Calculated properties

When the (11$\bar{2}$0) facet of Cd$_{2}$HgSeTe$_{2}$ in P3m1 (4.5 Å thick film) is calculated with DFT (PBEsol), the mean distance to the nearest neighbour is 2.661 Å, the distance between the film's outermost nuclei is 2.945 Å and the shortest distance between two atoms is 2.570 Å.
We ran DFT-LDA on the (001) facet of MgZnO$_{2}$ in I4$_{1}$/amd (6.4 Å thick film) (remark: doubtful: it includes the strain energy of another functional's geometry) and found that its surface energy is 1.2 J/m².
When α-GeSe in Pnma is calculated with rev-vdW-DF2, the calculated smallest direct gap is 0.899 eV. Experimentally, it has a smallest direct gap of 1.21 eV (orthorhombic layered, 300 K, photoreflectance).
When In$_{4}$Ga$_{2}$P$_{3}$As$_{3}$ in Cm is calculated with r2SCAN meta-GGA, the volume is 25 Å³ per atom.
We ran HSE06+D3(BJ) on the (0001) facet of α-quartz SiO$_{2}$ in P3$_{1}$21 (16.4 Å thick film) and found that its calculated smallest direct gap is 5.647 eV. In the lab, bulk SiO2 (P42/mnm) shows an optical gap of 8.75 eV (single crystal, 290 K, optical absorption threshold).
We ran HSE06@PBE on the (11$\bar{2}$0) facet of GaAlN$_{2}$ in P3m1 (9.5 Å thick film) and found that its ionization energy is 6.7 eV.
We ran DFT-LDA on SnGeSe$_{2}$ in P2$_{1}$/m and found that its formation energy is -0.3 eV per atom.
When the (11$\bar{2}$0) facet of HfZrC$_{2}$ in P$\bar{6}$m2 (8.3 Å thick film) is calculated with DFT (PBEsol), the surface energy is 3.6 J/m².